DFT results

DFT (PBE) run on Al6As2PSb3 [Cm] finished: calculated direct band gap = 0.437 eV
HSE06@PBE run on rutile tin(IV) oxide [P4₂/mnm, tetragonal], (001) face, 8.0 Å slab finished: calculated direct band gap = 2.228 eV [experiment: SnO2 (P42/mnm): band gap = 3.6 eV (n-type)]
PBE0@PBE run on HfSSe [P-3m1] finished: calculated direct band gap = 3.166 eV
DFT (PBEsol) run on GaAlNAs [P3m1], (11-20) surface, 5.3 Å film finished: calculated direct band gap = 0.817 eV
PBE0@PBE run on gamma-gallium monoselenide [R3m, rhombohedral], 2D form, 1 monolayer finished: calculated direct band gap = 3.699 eV [experiment: GaSe (R3m): band gap = 3.5 eV (film, doped, 1 layer, 77 K, Scanning tunnelling spectroscopy)]
PW91 run on orthorhombic As1 In3 P2 [Imm2, orthorhombic], (010) face, 18.9 Å slab finished: calculated direct band gap = 0.670 eV
PBE+D3(BJ) run on CdI2-type stannic selenide, 2D form, 2 ML finished: calculated direct band gap = 0.925 eV [experiment: bulk SnSe2 (CdI2 type, P-3m1): smallest direct gap = 1.62 eV (single crystal, 300 K, forbidden direct transitions, optical absorption edge)]
DFT (PBEsol) run on GaAlB2N4 [Cm] finished: calculated direct band gap = 3.904 eV
HSE06@PBE run on ordered Mg₀.₅Cd₀.₅S, slab cut parallel to the (11-20) plane, ~8 Å thick ({110} of the parent cubic lattice), outermost S replaced by Te finished: calculated direct band gap = 2.095 eV
HSE06@PBE run on zincblende magnesium selenide, (110) face, 8.4 Å slab finished: calculated direct band gap = 3.740 eV [experiment: bulk MgSe (zincblende, F-43m): band gap = 4.0 eV]
rev-vdW-DF2 run on trigonal Al1 B1 C1 O1 [P3m1, trigonal] finished: calculated direct band gap = 1.772 eV
PBE+D3(BJ) run on orthorhombic ordered Mg₀.₅Zn₀.₅O [Pmn2₁, orthorhombic] finished: calculated direct band gap = 1.927 eV [experiment: Mg0.5Zn0.5O (alloy, P63mc): band gap = 4.5 eV (film)]
HSE06@PBE run on orthorhombic Ge3 Si2 Sn1 [Imm2, orthorhombic], (010) face, 18.2 Å thick hydrogen-passivated film finished: calculated direct band gap = 1.044 eV
rSCAN run on diamond cubic elemental silicon, (111) face, 9.4 Å thick hydrogen-passivated film finished: calculated direct band gap = 2.133 eV [experiment: bulk Si (diamond, Fd-3m): smallest direct gap = 3.4 eV (approximate)]
HSE06 hybrid DFT run on rhombohedral ordered AlP₀.₈As₀.₂ [R3m, rhombohedral] finished: calculated direct band gap = 3.111 eV
optB86b-vdW run on Zr2Se3S [Cm] finished: calculated direct band gap = 0.207 eV
HSE06@PBE run on rhombohedral Ga1 In1 O3 [R-3, rhombohedral], (0001) face, 9.4 Å slab finished: calculated direct band gap = 3.443 eV [experiment: bulk Ga1 In1 O3 (β-Ga2O3 type, C2/m): band gap = 3.3 eV (approximate)]
PBE+D3(BJ) run on rhombohedral Hf2 S6 Zr1 [R-3, rhombohedral], 2D form, 2 ML finished: calculated direct band gap = 1.597 eV
HSE06 hybrid DFT run on aluminium antimonide (AlSb), slab cut parallel to the (11-20) plane, thickness ≈ 11 Å, P substituted for the outermost Sb finished: calculated direct band gap = 2.013 eV
PBE+D3(BJ) run on 2H-SnS2 [P-3m1], sheet, 3 layers finished: calculated direct band gap = 1.709 eV [experiment: bulk SnS2 (CdI2 type, P-3m1): smallest direct gap = 2.88 eV (single crystal, forbidden direct transitions, optical absorption)]
DFT-LDA run on tetragonal Ag2 Hg1 Si1 Te4 [I-42m, tetragonal], (100) face, 9.3 Å slab finished: calculated direct band gap = 0.596 eV
DFT (PBE) run on trigonal Al1 As1 Ga2 P2 [P3m1, trigonal], (11-20) face, 3.9 Å slab finished: calculated direct band gap = 2.006 eV
r2SCAN+D3(BJ) run on rhombohedral Bi2 Se1 Te2 [R3m, rhombohedral], 2D form, 1 monolayer finished: calculated direct band gap = 1.531 eV [experiment: bulk Bi2 Se1 Te2 (R-3m): band gap = 0.29 eV (maximum of Bi2Te3-Bi2Se3 alloy series, near this composition)]
DFT (PBEsol) run on monoclinic ordered YGa₀.₅Al₀.₅N₂ [Cm, monoclinic], (010) face, 8.7 Å slab finished: calculated direct band gap = 1.514 eV